DFT-PBEsol gives GdSn3 [No. 123] (-1.5% [110] uniaxial strain) a volume per atom of 25.0 Å^3/atom. Experiment gives unstrained GdSn3 (Pm-3m) a volume of 25.46 Å³/atom (diffraction).